First-principles data

Formula  Space group  System  experimental value  Functional  Remark  Result
4Hb-tantalum(IV) selenide  P63/mmc  -  volume 21.75 Å³/atom (diffraction)  PBE+D3(BJ)  -  cell volume per atom 20.9 Å³ per atom
ordered InSe0.75S0.25  C2/m  free-standing 2D crystal, number of layers: 2  -  PBEsol+D3  -  valence band maximum below the vacuum level 5.71 eV
K4PtNi  R-3m  (11-20) surface, 10.7 Å film  -  DFT-PBEsol  doubtful: the smearing may have much effect on the result  largest atomic spin magnetic moment 0.340 μB; electron spin polarization in an energy window around EF -51.60 %
CaBe2CS  P3m1  S-site As (AsS), 1 in every 6, with +1.2% equibiaxial strain parallel to (0001) in the ordered crystal's frame  -  DFT-PBE  -  cell parameter a 3.473 angstrom; c lattice constant 6.374 angstrom; doped-site bond distance d_avg, averaged over the 4 nearest neighbours 2.273 angstrom; volumetric strain based on volume per atom 0.748 %